Formula	Symmetry	Case	Theory	Remark	Result	expt.
AlIn5Sb6	Pmm2, No. 25	neutral V_Sb defect (site 2 of 4), 24-atom simulation cell, with respect to the elemental phases	r2SCAN+rVV10	doubtful: it includes the strain energy of another functional's geometry	defect formation enthalpy ΔHf 3.04 eV	-
Ge2Sb2Se5	P-3m1, No. 164	2D sheet, 1 ML	DFT-LDA	-	ionisation energy 5.47 eV	-
wurtzite AlSb	P63mc	(10-10) surface, 11.4 Å film	GGA-PBE	-	EA 3.81 eV	AlSb (zincblende, F-43m): electron affinity = 3.65 eV
Al2AsP	Pmc21	(010) surface, 20.4 Å film	GGA-PBE	-	theoretical band-gap energy 1.39 eV	-
Cu3Sn (10-10)	P63/mmc, No. 194	slab thickness = 9.7 Å	GGA-PBE	-	average distance from each atom to its closest neighbor 2.589 Å; slab thickness between the outermost nuclei 8.193 Å; minimum distance between any two atoms 2.507 Å	-
Ni3Pt2Zn	C2/m, No. 12	-	PET-OMat-S (machine-learned potential)	doubtful: the cell and its end members may not have kept one structure	formation energy referenced to the P4/mmm phases of NiZn and NiPt -33.14 meV atom⁻¹	-
PtAs2	Pa-3	Pd substituting for Pt, 1 in 8	r²SCAN	-	substitution energy E_sub 0.75 eV	-
NbO8Sc2Ta (001)	Immm, No. 71	slab thickness = 10.3 Å	r²SCAN	-	average distance from each atom to its closest neighbor 1.975 Å; slab thickness between the outermost nuclei 9.419 Å; minimum distance between any two atoms 1.862 Å	-
3R-MoSSe	R3m	sheet, 2 layers	HSEsol	-	theoretical band-gap energy 1.38 eV	MoSSe (P3m1): optical gap = 1.78 eV (film, 1 layer, 0 K, photoluminescence of the neutral exciton)
SeSiZr	P4/nmm, No. 129	-	MACE-MPA-0 (machine-learned potential)	-	mean atomic volume 18.6 A^3/atom	volume = 18.30 Å³/atom (diffraction)
1T-Se2Sn	P-3m1, No. 164	-	DFT-LDA	-	mean atomic volume 24.9 A^3/atom	volume = 25.74 Å³/atom (diffraction)
IrO4Ti (100)	Cmmm, No. 65	slab thickness = 6.4 Å	GGA-PBEsol	-	average DOS within approximately ±0.2 eV of the Fermi level 0.500 states/eV per atom	-
GeO8PbSiSn	Pmmm, No. 47	-	LAK	doubtful: it includes the strain energy of another functional's geometry	formation energy referenced to the Pmmm phases of Sn2GeSiO8 and Pb2GeSiO8 -7.775 meV atom⁻¹	-
Hf2O8SnTi	P2, No. 3	-	MACE-MPA-0+D3(BJ) (machine-learned potential)	-	shear modulus (VRH average) 46.25 GPa; E_VRH 127.2 GPa; maximum phonon frequency at Γ (simulation cell) 762.6 1/cm; formation energy referenced to the P2/c phases of HfTiO4 and HfSnO4 14.21 meV atom⁻¹; polycrystalline Poisson's ratio ν (Hill average) 0.375; longitudinal sound velocity vl (polycrystalline) 5.857 km s⁻¹	-
GaInLi3	R3m, No. 160	neutral Li_In defect, 35-atom simulation cell, with respect to the elemental phases	GGA-PBEsol	-	defect formation enthalpy ΔHf 0.65 eV	-
rock-salt NTi	Fm-3m, No. 225	P_N defect, 1 of 16 replaced	DFT-LDA	-	average DOS within approximately ±0.4 eV of the Fermi level 0.418 states/eV per atom	-
Ge2SeTe	P21/m, No. 11	2D sheet, 2-layer	rev-vdW-DF2	-	EA 4.04 eV	-
fcc Co (111)	-	slab thickness = 12.2 Å	revPBE	-	average DOS within approximately ±0.2 eV of the Fermi level 0.963 states/eV per atom; spin polarization near the Fermi level -69.46 %; largest local magnetic moment (spin contribution) 1.839 μB	-
MoSi8W3 (010)	Cmmm, No. 65	slab thickness = 7.9 Å	GGA-PBE	-	electron work function 4.46 eV	-
CoFe2Ni2 (110)	I4mm, No. 107	slab thickness = 3.5 Å	MEAM (force field)	-	surface formation energy 2.05 J/m2	-
Al10MoNb	P312, No. 149	neutral V_Al defect (site 5 of 5), 36-atom simulation cell, with respect to the elemental phases	rev-vdW-DF2	doubtful: it includes the strain energy of another functional's geometry	defect formation enthalpy ΔHf 2.17 eV	-
CGe3Si2	Cm, No. 8	As_Ge defect (next to 1 C), 1 of 18 replaced	GGA-PBE	-	average DOS within approximately ±0.4 eV of the Fermi level 0.118 states/eV per atom	-
GaInLu2O6	R3, No. 146	-	MACE-MPA-0+D3(BJ) (machine-learned potential)	-	bulk modulus B 164 GPa	-
B2Mn	P6/mmm, No. 191	neutral O_i defect, periodic cell with 24 atoms	GGA-PBEsol	-	maximum change in position of a host atom 0.570 Å	-